DFT-PBEsol gives trigonal GeSi$_5$ (space group No. 164) a volume of 20.4 Å³ per atom.
EAM (force field) predicts that monoclinic Fe$_2$Co$_2$Pd$_3$Ni (space group No. 10) has a volume of 12.8 Å³ per atom.
PW91 gives rhombohedral ordered ScIn$_{0.5}$Ga$_{0.5}$O$_3$ (space group No. 146) a volume of 11.8 Å³ per atom.
Experiment gives unstrained Ge2N2O (Cmc21) a volume of 13.68 Å³/atom (diffraction). DFT-PBE gives orthorhombic Ge$_2$N$_2$O (space group No. 36) ((001) plane strained biaxially by +0.8%) a volume of 14.6 Å³ per atom.
DFT (LDA) gives orthorhombic In$_4$NAs$_3$ (space group No. 25) ((010) plane strained biaxially by -2%) a volume of 23.2 Å³ per atom.
In the lab, Si (Fd-3m) shows a volume of 20.02 Å³/atom (diffraction). GFN1-xTB (tight binding) predicts that hexagonal diamond Si (space group P63/mmc) has a volume of 22.0 Å³ per atom.
r²SCAN+D3(BJ) predicts that NbWS4 (space group Cm) (-3% uniaxial strain along [010]) has a volume of 18.1 Å³ per atom.
DFT-r2SCAN gives hexagonal TiMo$_3$N$_4$ (space group No. 187) ((11$\bar{2}$0) plane strained biaxially by +3%) a volume of 10.4 Å³ per atom.
DFT (LDA) predicts that cubic indium suboxide (In$_2$O) (space group No. 224) has a volume of 21.0 Å³ per atom.
PET-OMat-S (machine-learned potential) predicts that monoclinic Ga$_3$AlN$_2$AsP (space group No. 8) ((010) plane strained biaxially by +1.5%) has a volume of 16.6 Å³ per atom.
DFT-PBE gives orthorhombic KYHf$_2$Se$_6$ (space group No. 38) a volume of 28.7 Å³ per atom.
Measurements on NaCsSe (P4/nmm) find a volume of 33.56 Å³/atom (diffraction). PET-OMat-S (machine-learned potential) gives tetragonal NaCsSe (space group No. 129) a volume of 41.0 Å³ per atom.
DFT-PBE predicts that orthorhombic Ta$_2$NbCN$_2$ (space group No. 44) ((001) plane strained biaxially by +1%) has a volume of 11.9 Å³ per atom.
PW91 predicts that YPtBi (space group F-43m) (-0.8% uniaxial strain along [001]) has a volume of 25.5 Å³ per atom.
DFT (LDA) gives rhombohedral CdSiN$_2$ (space group No. 160) ((0001) plane strained biaxially by -1%) a volume of 11.6 Å³ per atom.
PBE+U predicts that Rb2VW3O12 (space group Cm) has a volume of 15.5 Å³ per atom.